DFT results

1. Nb6Cr in No. 12, -1% uniaxial strain along [100]: DFT-PBEsol cell volume per atom 16.6 A^3/atom
2. Ag2ScInS4 in No. 82: SCAN0 cell volume per atom 24.2 A^3/atom
3. molybdenum diarsenide (MoAs2) in No. 12, +1.6% biaxial strain in the (001) plane: DFT-PBEsol cell volume per atom 16.9 A^3/atom; vs measured: unstrained MoAs2 (C2): volume 16.77 Å³/atom (diffraction)
4. Nb2MoAu in No. 225: DFT (LDA) cell volume per atom 16.7 A^3/atom
5. Lu10CuAu in No. 139, +1.2% uniaxial strain along [001]: DFT-HSE06 cell volume per atom 28.0 A^3/atom
6. Ga4AlP4As in No. 119: PET-OMAD-S (machine-learned potential) cell volume per atom 20.7 A^3/atom
7. SrZn2O3 in No. 71: MACE-MPA-0 (machine-learned potential) cell volume per atom 12.9 A^3/atom
8. YSc2AlN4 in No. 65, +3.6% biaxial strain in the (010) plane: rSCAN cell volume per atom 11.9 A^3/atom
9. Al3P2Sb in No. 119, +2% biaxial strain in the (001) plane: DFT (LDA) cell volume per atom 23.0 A^3/atom
10. Li2BaTiO4 in No. 121, +1.5% uniaxial strain along [001]: DFT (LDA) cell volume per atom 12.6 A^3/atom
11. Na2PbGeTeSe3 in No. 8: PET-MAD-S 1.6 (machine-learned potential) cell volume per atom 27.0 A^3/atom
12. Ti2TaAl5 in No. 25: DFT-PBEsol cell volume per atom 15.7 A^3/atom
13. GaAl3AsSb3 in P3m1, +2.4% uniaxial strain along [0001]: DFT-HSE06 cell volume per atom 28.2 A^3/atom
14. CaSnO3 in Imma: DFT-PBEsol cell volume per atom 12.5 A^3/atom; vs measured: CaSnO3 (Pm-3m): volume 10.97 Å³/atom (diffraction)
15. tungsten dichloride dioxide (WO2Cl2) in No. 26, -2% biaxial strain in the (100) plane: rVV10 cell volume per atom 23.2 A^3/atom
16. MgMo2Rh3 in No. 123: DFT-r2SCAN cell volume per atom 14.6 A^3/atom
17. MgIn4As4Se in No. 160: PBEsol+D3(BJ) cell volume per atom 27.5 A^3/atom
18. In4Al2NSb5 in No. 6: DFT-PBEsol cell volume per atom 28.8 A^3/atom
19. Mg6In2N in No. 123: r2SCAN+rVV10 cell volume per atom 18.9 A^3/atom
20. Nb3Te2 in No. 139, +2% biaxial strain in the (001) plane: HSE06+D3(BJ) cell volume per atom 21.0 A^3/atom
21. AuMgCu2 in P4/mmm: OFR2 cell volume per atom 14.1 A^3/atom
22. Ta2V2WMo in P4mm: vdW-DF3-opt2 cell volume per atom 15.5 A^3/atom
23. Ca2BeN2 in No. 139: DFT-PBEsol cell volume per atom 14.2 A^3/atom
24. YTeO in No. 64: SevenNet-l3i5 (machine-learned potential) cell volume per atom 21.2 A^3/atom